DFT results

Si2P2S (Cmc2_1), (0 1 0)-oriented surface, thickness t = 12.5 Å by DFT-PBE -> calculated min. direct gap 1.338 eV
Bi3SbS2TeSe3 (Cm), atomically thin sheet, 1 monolayer by r2SCAN+D3(BJ) -> calculated min. direct gap 1.368 eV
Ga5PAs4 (R3m), (11-20)-oriented surface, thickness t = 6.0 Å by DFT-PBE -> calculated min. direct gap 0.653 eV [expt.: bulk Ga5PAs4 (alloy, F-43m): band gap = 1.62 eV (300 K)]
Cs2SiF6 (cesium silicofluoride) (Fm-3m), (1 1 0)-oriented surface, thickness t = 12.5 Å by HSE06@PBE -> calculated min. direct gap 8.590 eV
NaPF6 (Fm-3m) by PBE0@PBE -> calculated min. direct gap 10.43 eV
In2SbAs (P-4m2), (1 0 0)-oriented surface, thickness t = 15.9 Å by DFT-PBE -> calculated min. direct gap 0.220 eV [expt.: InAs0.50Sb0.50 (alloy, zinc blende, F-43m): band gap = 0.11 eV (film, 5 K, magneto-infrared transmission)]
4H-germanium, (0001)-oriented surface, slab thickness 6.7 Å, H-passivated by DFT-PBE -> calculated min. direct gap 0.584 eV
w-indium mononitride, (10-10)-oriented surface, thickness t = 9.2 Å by DFT-PBE -> calculated min. direct gap 0.458 eV [expt.: bulk InN (P63mc): band gap = 0.7 eV (approximate)]
GaAl4Sb5 (Imm2) by DFT-PBEsol -> calculated min. direct gap 1.054 eV [expt.: Al0.8Ga0.2Sb (alloy, F-43m): band gap = 1.49 eV (300 K, cast ingot, p-type 8.6e17 to 2.8e18 cm-3, optical)]
Sb2Se3 (diantimony triselenide) (Pnma), atomically thin sheet, 1 monolayer by PBE+D3 -> calculated min. direct gap 0.860 eV [expt.: bulk Sb2Se3 (orthorhombic, Pnma): smallest direct gap = 1.17 eV (298 K)]
tetragonal BaO2 (I4/mmm), (110) surface, 8.0 Å film by HSE06@PBE (remark: doubtful: the cell, or its vacuum, may be too small for this result) -> calculated min. direct gap 3.778 eV
HfOS (hafnium oxysulfide) (P2_13), (0 0 1)-oriented surface, thickness t = 5.6 Å by HSE06@PBE -> calculated min. direct gap 3.884 eV
Sn2SSe (Pmn21), (100) surface, 4.1 Å film by vdW-DF -> calculated min. direct gap 1.123 eV
Ga4AlAs5 (Cm), (0 1 0)-oriented surface, thickness t = 6.1 Å by AM05 (remark: doubtful: the k-points may have missed a band edge, or a crossing of bands) -> calculated min. direct gap 0.812 eV [expt.: Al0.2Ga0.8As (alloy, F-43m): band gap = 1.76 eV (film, low temperature, -400 mV bias, photocurrent onset)]
LiOH (P4/nmm) by r2SCAN+D3(BJ) -> calculated min. direct gap 5.038 eV
In2AlAs2Sb (P3m1), (11-20)-oriented surface, thickness t = 6.5 Å by DFT-HSE06 -> calculated min. direct gap 1.080 eV
CdI2-type hafnium(IV) selenide, atomically thin sheet, N = 2 layers by rev-vdW-DF2 -> calculated min. direct gap 1.374 eV [expt.: bulk HfSe2 (1T, P-3m1): smallest direct gap = 2.02 eV (reflectivity)]
Zr2O2STe (P21) by HSE06@PBE -> calculated min. direct gap 3.101 eV
alpha-quartz GeO2 (P3221), (0001) surface, 11.3 Å film by HSE06@PBE -> calculated min. direct gap 4.977 eV [expt.: bulk GeO2 (hexagonal, quartz type, P3121): band gap = 6.6 eV]
B2PSb (P3m1) by HSE03 -> calculated min. direct gap 1.666 eV
HfZrO4 (I41/a), (110) surface, 7.1 Å film by HSE06@PBE -> calculated min. direct gap 5.641 eV
In3P2Sb (I-4m2), (100) surface, 8.6 Å film by DFT-PBEsol -> calculated min. direct gap 0.674 eV
rock-salt BaS (Fm-3m), (110) surface, 9.1 Å film by PBE0@PBE -> calculated min. direct gap 3.939 eV [expt.: bulk BaS (NaCl type, Fm-3m): smallest direct gap = 3.94 eV (single crystal, 2 K, direct gap at X point)]
GeP (germanium monophosphide) (C2/m), atomically thin sheet, 1 monolayer by HSE06@PBE -> calculated min. direct gap 2.457 eV [expt.: bulk GeP (C2/m): band gap = 0.9 eV]
Ga2AsP (Cm), (0 1 0)-oriented surface, thickness t = 5.9 Å by DFT-PBEsol -> calculated min. direct gap 1.301 eV [expt.: GaP0.5As0.5 (alloy, F-43m): smallest direct gap = 2.04 eV (polycrystal, 1e+17 carriers per cm³, 300 K, electroreflectance)]
K2HgO2 (I4/mmm), (1 0 0)-oriented surface, thickness t = 3.9 Å by PBE+D3(BJ) -> calculated min. direct gap 1.830 eV
InGaTe5 (I-4), (100) surface, 11.9 Å film by HSE06@PBE -> calculated min. direct gap 1.684 eV
GeSiO4 (P-42_1m), (1 0 0)-oriented surface, thickness t = 8.6 Å by revPBE+D3(BJ) -> calculated min. direct gap 3.086 eV
NaBiS2 (sodium bismuth disulfide) (R-3m), (11-20)-oriented surface, thickness t = 16.1 Å by DFT-HSE06 -> calculated min. direct gap 2.230 eV [expt.: NaBiS2 (alloy, Fm-3m): band gap = 1.4 eV (nanostructure, optical absorption)]
HfO2 (P42/nmc) by HSE06@PBE -> calculated min. direct gap 6.630 eV [expt.: HfO2 (monoclinic, P21/c): smallest direct gap = 5.61 eV (powder, 300 K, diffuse reflectance)]
BiSbTe3 (R-3m), atomically thin sheet, 1 monolayer by DFT (LDA) -> calculated min. direct gap 0.995 eV
LiCl (P63mc), (11-20) surface, 5.9 Å film by DFT-PBE -> calculated min. direct gap 5.782 eV [expt.: bulk LiCl (NaCl structure, Fm-3m): band gap = 9.5 eV (approximate value)]